We ran vdW-DF3-opt1 on neutral V_Zn in Cd₂ZnTe₃ (P1, No. 1) (36-atom cell, μi = μi(pure element)) (remark: doubtful: it includes the strain energy of another functional's geometry) and found that its defect formation enthalpy ΔHf is 2.21 eV.

When Si substituting for Al (site 1 of 4) in In4Al4As5Sb3 (Cm) (12.5% Si) is calculated with r2SCAN meta-GGA, the theoretical highest occupied to lowest unoccupied eigenvalue gap is 0.000 eV.

We ran DFT (PBEsol) on neutral v_Nb (site 3 of 3) in Nb₃V₂CN₄ (P3m1, No. 156) (40-atom host supercell) and found that its density of electronic states g(E) within roughly 0.4 eV on either side of the Fermi level is 0.358 states/eV per atom.

When a neutral Al vacancy in Ca2AlGeP (P21/m) (30-atom cell, from the pure elements) is calculated with HSE06 hybrid DFT (remark: doubtful: it includes the strain energy of another functional's geometry), the defect formation enthalpy ΔHf is 2.28 eV.

When Si_Ge (5-fold site) in Ni₂ZrGe₂ (P4/nmm, No. 129) (on 1 of 16 sublattice sites) is calculated with HSE06 hybrid DFT, the density of electronic states g(E) within roughly 0.4 eV on either side of the Fermi level is 0.366 states/eV per atom.

We ran r2SCAN+D3(BJ) on S substituting for Se (site 3 of 3) in WSe6ICl6 (P-1) (1 in 12) and found that its density of electronic states g(E) within roughly 0.4 eV on either side of the Fermi level is 0.549 states/eV per atom.

We ran HSE06 hybrid DFT on neutral V_Ni in K₂NiBr₅ (I4mm, No. 107) (32-atom host supercell) (remark: doubtful: the run may have ended in a false, metastable or unconverged electronic or spin state) and found that its theoretical highest occupied to lowest unoccupied eigenvalue gap is 0.000 eV and its max. atomic spin moment ms is 1.403 Bohr magnetons.

We ran DFT (PBEsol) on TaMoN (P4/nmm) and found that its average volume per atom is 12.1 A^3/atom. When it is measured, the volume is 12.34 Å³/atom (diffraction).

We ran r2SCAN+SOC on the Ru(112̄0) surface (R3̄m, No. 166) (t_film = 4.0 Å) and found that its theoretical energy band gap is 0.00 eV. As measured, bulk Ru (P63/mmc) has a band gap of 0 eV (a metal, no gap).

When the (11-20) surface of ZrNb2CrC4 (R3m) (6.3 Å film) is calculated with DFT (PBEsol), the mean distance to the closest neighbouring atom is 2.041 Å, the film thickness t from the outermost nuclear positions is 4.756 Å and the shortest interatomic distance is 1.881 Å.

When Re_Nb in fergusonite LaNbO₄ (C2/c, No. 15) (on 1 of 4 sublattice sites) is calculated with HSE06 hybrid DFT, the substitutional energy is 5.37 eV.

When HfTi₃Ni₄Si₄ (P4̄3m, No. 215) is calculated with MACE-MPA-0 (machine-learned potential), the average volume per atom is 14.8 A^3/atom.